| formula | symmetry | case | method | remark | electron band mass [m0] | measured |
|---|---|---|---|---|---|---|
| Mg4NPCl2 | I-4m2 | - | GGA-PBEsol | - | 0.23 | - |
| CdHgBe3Se5 | Imm2 | -2.4% uniaxial strain along [100] | vdW-DF2 | - | 0.15 | - |
| ScIn2GaN4 | P3m1 | -1.2% biaxial strain in the (0001) plane | GLLB-SC | - | 0.18 | - |
| Zn2InGaO5 | P63/mmc | - | PBE+D3(BJ) | - | 0.19 | electron mass 0.2 m_e (Seebeck coefficient against carrier density) |
| MgZn2O3 | Imm2 | at 5 GPa | r²SCAN | - | 0.27 | - |
| YScSi2O7 | C2 | +1.5% biaxial strain in the (001) plane | GGA-PBE | - | 2.18 | - |
| InScZnO4 | R3m | - | LDA | - | 0.26 | - |
| Pb6SeTe5 | P-3m1 | - | GGA-PBEsol | doubtful | 0.12 | - |
| H2Cd2SiO5 | Imm2 | on the lattice of H2Zn2SiO5 | GGA-PBEsol | - | 0.39 | - |
| SnZnS2 | - | sheet, on the lattice of SnZnSe2 | r²SCAN | - | 0.20 | - |
| In2GeSiO7 | Cm | - | GGA-PBEsol | - | 0.30 | - |
| Cd4SbB3O10 | Cm | - | LDA | - | 0.86 | - |
| La5LuO9 | R3 | - | GGA-PBEsol | doubtful | 1.23 | - |
| GeSi2O6 | C222 | - | GGA-PBE | - | 0.54 | - |
| 2H-WSe2 | - | -0.75% biaxial strain in the (0001) plane | rev-vdW-DF2 | - | 0.46 | - |
| AlAs | - | +1.5% uniaxial strain along [111], other dimensions held | WC | - | 0.32 | unstrained AlAs (F-43m): electron mass 0.71 m_e (low temperature) |